First-principles data

| Crystal | Space group | System | experiment | Functional | Volume [Å³/atom] |
|---|---|---|---|---|---|
| titanium aluminum gallium nitride Ti6AlGa2N3 | C2/c | - | - | DFT (PBEsol) | 13 |
| K4Mg2SnSi | Amm2 | - | - | DFT (r2SCAN) | 37 |
| Pb3CdSe4 | I4/mmm | at 6 GPa | - | DFT (r2SCAN) | 26 |
| La6O6SeS2 | P-31m | - | - | DFT (PBEsol) | 20 |
| CsCl-type SrSe | - | - | SrSe (Fm-3m): volume = 30.23 Å³/atom (diffraction) | hybrid DFT (HSE06) | 27 |
| Co-Pt-Cu compound CoPtCu5 | Cm | ε_biax = +1% in the (001) plane | - | DFT (PBEsol) | 12 |
| La3CuSnSe7 | P63 | - | - | DFT (r2SCAN) | 27 |
| BI3 | P63/m | under 2 GPa | BI3 (P63/m) at ambient pressure: volume = 38.48 Å³/atom (diffraction) | HSE06+D3 | 34 |
| chromium cobalt nickel boride Cr4CoNiB4 | Pmmm | ε_biax = +1% in the (100) plane | - | MACE-MPA-0 (machine-learned potential) | 9 |
| titanium tin oxide TiSn3O8 | Immm | ε_biax = +2% in the (001) plane | - | MACE-MPA-0 (machine-learned potential) | 12 |
| epsilon-Fe3Ge | - | - | volume = 12.21 Å³/atom (diffraction) | BEEF-vdW | 12 |
| barium zirconium oxide BaZrO3 | P21/m | - | BaZrO3 (Pm-3m): volume = 14.73 Å³/atom (diffraction) | DFT (PBEsol) | 21 |
| Cr-Pt-Ga compound CrPt2Ga | P4/mmm | - | - | hybrid DFT (HSE06) | 15 |
| Ti-Nb-In compound TiNb6In | Amm2 | - | - | MACE-MPA-0 (machine-learned potential) | 18 |
| hafnium zirconium nitride Hf3Zr2N4 | C2/m | under 7.5 GPa | - | PET-OMAD-S (machine-learned potential) | 12 |
| C6HCl2N3O6 | C2 | - | - | r²SCAN+rVV10 | 13 |